{"formula": "magnesium orthogermanate", "sg": "No. 164", "expt.": "Mg2GeO4 (spinel, Fd-3m): optical gap = 5.1 eV (film, spectroscopic ellipsometry)", "xc": "DFT-HSE06", "calculated E_gap [eV]": 5.32}
{"formula": "AlB₄NP₄", "sg": "No. 160", "xc": "MS2", "calculated E_gap [eV]": 0.00}
{"formula": "LiPd₄Sb₃Sr₂", "sg": "No. 115", "xc": "DFT-PBEsol", "heat of formation [eV per atom]": -0.80}
{"formula": "GaInSe₂", "sg": "No. 123", "xc": "DFT-HSE06", "remark": "doubtful: it includes the strain energy of another functional's geometry", "heat of formation [eV per atom]": -0.41}
{"formula": "dimorphite (tetraarsenic trisulfide)", "sg": "No. 62", "expt.": "volume = 26.08 Å³/atom (diffraction)", "xc": "rev-vdW-DF2", "average volume per atom [A^3/atom]": 25.7}
{"formula": "WAs", "sg": "Pnma", "case": "+3% biaxial strain in the (001) plane", "xc": "DFT-PBEsol", "average volume per atom [A^3/atom]": 16.5}
{"formula": "ZrNbSe3Te", "sg": "Pm", "case": "-3% biaxial strain in the (001) plane", "xc": "r2SCAN+rVV10", "lattice parameter a [Å]": 6.178, "unit-cell edge length b [Å]": 3.559, "c [Å]": 12.95, "density [g/cm3]": 6.399, "avg. NN distance r_NN [Å]": 2.643, "shortest Te–neighbor distance in the first coordination shell [Å]": 2.799}
{"formula": "Ir4CuNi3", "sg": "Fmm2", "xc": "DFT-r2SCAN", "average volume per atom [A^3/atom]": 12.7}